Simulation summary

Ca₂ZnO₃ (Immm) by DD-r2SCANH -> calculated VBM–CBM gap 5.3 eV
defect chalcopyrite MnGa₂S₄, (001) biaxial strain, ε = +1.5% by r2SCAN -> calculated VBM–CBM gap 2.0 eV [experiment: unstrained MnGa2S4 (I-4): band gap 3.47 eV (single crystal, in the basal plane, spectroscopic ellipsometry)]